DFT results

Y2OS2 [P4/nmm, no. 129]
functional: r2SCAN+D3(BJ)
atomic volume: 20 Å³/atom
experiment: Y2OS2 (P21/c): volume 19.20 Å³/atom (293 K, diffraction)